Calculated properties

With PBE0, we obtain for AgPd(IO₃)₃ in P1̄ a theoretical minimum direct band gap of 4.27 eV.
Calculations on InI in Cmcm with HSE06, corrected for spin-orbit coupling yield a theoretical minimum direct band gap of 1.77 eV.
With DFT (PBEsol), we obtain for Bi₃O₄Cl in C2/c a theoretical minimum direct band gap of 2.33 eV.
Calculations on Eu₃In₂P₄ in Pnnm with PBE0 yield a theoretical minimum direct band gap of 1.13 eV. Measurements on it find a band gap of 0.5 eV (approximate, from Eg/2kT fit over 130-300 K, resistivity vs temperature).
Calculations on cubic BAs in F-43m (on the r2SCAN structure) with CAM-B3LYP yield a theoretical minimum direct band gap of 6.82 eV. In the lab, it shows a smallest direct gap of 4.12 eV (zinc blende, 300 K, spectroscopic ellipsometry).
Calculations on Ag₂VI₃O₁₁ in Pbca (using the r2SCAN-rVV10 relaxed structure) with HSE06 with spin-orbit coupling yield a theoretical minimum direct band gap of 2.07 eV.
Calculations on cubic CsCaCl₃ (using the r2SCAN-rVV10 relaxed structure) with QSGW yield a theoretical minimum direct band gap of 9.92 eV.
With PBE+D3, we obtain for CsNO₃ in P3₁ a theoretical minimum direct band gap of 3.41 eV.
With MS2, we obtain for orthorhombic PdSe2 in Pbca a theoretical minimum direct band gap of 0.99 eV.
Calculations on monoclinic TlGaSe₂ with PBE0 yield a theoretical minimum direct band gap of 2.81 eV.
Calculations on antifluorite Na₂Te with HSE06+D3 yield a theoretical minimum direct band gap of 3.15 eV.
Calculations on Cs2MgGe3Se8 in P212121 with r²SCANh yield a theoretical minimum direct band gap of 2.60 eV. In the lab, it shows a band gap of 2.04 eV (orthorhombic).